Simulation summary

Compound, Space group, Functional, Compression modulus [GPa], experimental value
Cd2(OH)2ClF, Pmc21, r2SCAN+rVV10, 37, -
SrIr2SiAs, P4/mmm, r²SCAN, 100, -
CsBO2, R-3c, r2SCAN+rVV10, 31, -
MgRh2Zr, No. 123, r²SCAN, 146, -
B3C13Cs2, No. 191, r²SCAN, 94, -
Re3TaZr2, No. 166, r²SCAN, 238, -
Ba9F53Nb7, No. 1, r²SCAN, 40, -
Mg3CoO4, Pm-3m, r2SCAN+U+rVV10, 177, -
AgPt3Sn4, No. 164, r²SCAN, 110, -
Cr6LaLu3O24, No. 5, r²SCAN, 73, -
B6O12U, No. 2, r²SCAN, 37, -
AlBe15CuMg7Te32Zn8, No. 111, r²SCAN, 50, -
OsW2, No. 136, r²SCAN, 352, -
TiPt2Zn, I4/mmm, r²SCAN, 214, -
In17Mo2NbO36Tc, No. 1, r²SCAN, 171, -
Mg21O20, No. 47, r²SCAN, 70, -
Pt3PbSn5, Imm2, GGA-PBEsol, 102, -
BaO5Ra4, No. 87, r2SCAN+rVV10, 72, -
Al8IrNi8Si2, No. 160, r²SCAN, 174, -
cinnabar-type mercury selenide, -, r2SCAN+rVV10, 26, HgSe (F-43m): bulk modulus = 50 GPa
GeSc2Se14Zr5, No. 2, r²SCAN, 31, -
B6Er2Rh9, No. 191, r²SCAN, 222, -
BiSe3Sr3Y, No. 217, r²SCAN, 47, -
K2Si2O5 (potassium disilicate), No. 67, r²SCAN, 50, -